DFT results

Crystal	Symmetry	System	Theory	Remark	Result	expt.
HgCd4Se4Te	Imm2	-	LDA	-	ΔHf -0.4 eV/atom	-
Pd2Cd5Au	Cmmm	-	GGA-PBEsol	-	atomic volume 18 Å³ per atom	-
RbMgRhCl6	P312	-	r2SCAN+D3(BJ)	-	theoretical VBM–CBM gap 2.3 eV	-
YGaGe2	P4/mmm	-	LDA	-	bulk modulus K 84 GPa	-
YWN3	Pm	-	rev-vdW-DF2	-	ΔHf -1.2 eV/atom	-
YCo4Ga	F-43m	-	r²SCAN	-	D(E) averaged from about 0.2 eV below to about 0.2 eV above EF 1.098 states/eV per atom; spin polarization near the Fermi level -49.12 %; largest atomic spin magnetic moment 1.834 Bohr magnetons	YCo4Ga (alloy, P6/mmm): ordered moment = 1 μB (for Co, 293 K, neutron powder diffraction)
Pb2Cd2S3Te	Cm	-	r²SCAN	doubtful: this method may have relaxed the cell to another structure than the given one	theoretical VBM–CBM gap 0.9 eV	-
Zr4InB2S	P-6m2	-	LDA	-	ΔHf -0.9 eV/atom	-
TaCu2	P6/mmm	-	HSE	-	atomic volume 14 Å³ per atom	-
Ca2Zn4Al3Ga	C222	-	r²SCAN	-	aggregate compressional wave velocity VP 5.348 km/s; transverse acoustic velocity vT in polycrystalline form 3.102 km/s; θD from elastic constants 384.9 K	-
Si3CGe2	I-4m2	-	r²SCAN	-	D(E) averaged from about 0.2 eV below to about 0.2 eV above EF 0.040 states/eV per atom	-
ScCu4In	F-43m	-	r²SCAN	-	cell parameter a 7.014 Å; mass density 7.968 g/cm^3; avg. NN distance rNN 2.621 Å	-
HfTi4S10	C2/m	+1.6% biaxial strain in the (001) plane, other dimensions held	HSE	-	theoretical VBM–CBM gap 1.0 eV	-
WPt3	Pmmm	-	PET-OMAD-S (machine-learned potential)	-	ΔHf -0.3 eV/atom	-
SnSc4Se7	P-3m1	-	r2SCAN+rVV10	-	hole effective mass (harmonic mean over directions) 0.787 m0	-
InVSe2	P-6m2	-	GGA-PBEsol	-	lowest ω_opt(Γ) (< 0 if imaginary) 18.55 cm-1	-
Cd2HgS2Te	Imm2	-1.5% biaxial strain in the (010) plane	GGA-PBEsol	without LO-TO splitting	ω_max(Γ) 281 cm-1	-
Zn3PCl2I	Pm	-	GGA-PBEsol	-	ΔHf -0.7 eV/atom	-
Zn2SeTe	R3m	-	GGA-PBEsol	-	atomic volume 25 Å³ per atom	-
IrTeBr	P3m1	-	r2SCAN0	-	theoretical VBM–CBM gap 2.8 eV	-
La4GePTe2	P2/m	-	GGA-PBEsol	-	ΔHf -1.5 eV/atom	-
ZnPbSn2S2Se2	P2/m	-	GGA-PBEsol	doubtful: the cell and its end members may not have kept one structure	PbSnSSe–ZnSnSSe mixing energy (P2/m endmembers as reference) 57.21 meV per atom	-
PbGeO4	P21/c	-	WC	-	atomic volume 11 Å³ per atom	-
Cd2SSe	I41/amd	at 2 GPa	WC	-	D(E) averaged from about 0.2 eV below to about 0.2 eV above EF 0.212 states/eV per atom	-